Simulation summary

crystal	symmetry	system	method	volume per atom [Å^3/atom]	measured
RuCuSn	#129	-	r2SCAN	15.3	-
Ba2SeF2	#139	-	ωB97X	25.0	-
alpha-lithium oxide	-	+0.8% uniaxial strain along [110]	rigid-ion Morse (force field)	8.3	unstrained Li2O (Fm-3m): volume 8.26 Å³/atom (diffraction)
TiIrRhCu	#216	-	PET-OMAD-S (machine-learned potential)	13.4	-
GaAl3PAs3	#8	-	SCAN+rVV10	22.1	-
Li3EuBi2S6	#12	-	MACE-MPA-0 (machine-learned potential)	21.8	-
Pb3SrO4	#221	-	SevenNet-l3i5 (machine-learned potential)	17.9	-
CdIn2SiAsP3	Cm	-	HSE06	24.1	-
Cu2ZrP2	P-3m1	+3% uniaxial strain along [0001]	MS-PBEl	15.6	-
Mo2PtCu	#25	-	PBEsol	14.2	-
K2S	Pnma	-	r2SCAN	30.6	K2S (Fm-3m): volume 33.65 Å³/atom (diffraction)
BeCdGe2As4	I-4	-	HSE06	22.4	-
K2Li2PtO4	C2/m	-	HSE06	12.0	-
SnGe4C	I-4m2	at 1 GPa	LDA	19.3	-
Ge5C	P-3m1	-	r2SCAN+rVV10	19.0	-
TiMo3	#123	-	AM05	15.2	-
Sr4SnSe5	#166	-	LDA	28.6	-
BaOsO3	Pm-3m	at 8 GPa	r2SCAN	12.5	-
SnPbC2Si8	P1	-	PBEsol	18.1	-
β-sodium disulfide	-	-	PET-OMat-S (machine-learned potential)	22.6	NaS (R-3m): volume 26.23 Å³/atom (diffraction)
In3BN2P2	P-4m2	-1.5% biaxial strain in the (001) plane	r2SCAN+SOC	16.5	-
CaSn2	#164	-	PBEsol	29.4	-
TaTe	P-6m2	-	HSE06	21.0	-
In2GaAl2N5	R3m	+1% uniaxial strain along [1-100]	r2SCAN	12.7	-